compound & symmetry & theory & volume per atom [Å³ per atom] & lab value \\
\hline
ScNi5 & P6/mmm & r²SCAN & 12.5 & volume 12.34 Å³/atom (diffraction) \\
LiTl2VO4 & I-4 & r²SCAN & 15.9 & - \\
Gd(OH)3·H2O & P2_1 & r2SCAN+rVV10 & 8.1 & - \\
EuAl2S4 & Cccm & r²SCAN & 23.1 & - \\
KSrPdSb & Ama2 & r²SCAN & 30.0 & - \\
InSnTe & R-3m & r2SCAN+rVV10 & 35.5 & - \\
Y2ThMn4Ge4 & I4/mmm & r²SCAN & 19.5 & - \\
Na4SnSe4 & P-42_1c & r2SCAN+rVV10 & 26.4 & - \\
Hf3Ta2Ir3 & P4mm & r²SCAN & 17.6 & - \\
Cs2NaTiF6 & C2/m & r2SCAN+U & 17.5 & Cs2NaTiF6 (P-3m1): volume 17.47 Å³/atom (diffraction) \\
Ti2SeS3 & P3m1 & r2SCAN+rVV10 & 20.0 & - \\
ZnTaO3F & Pc & r2SCAN+rVV10 & 11.3 & - \\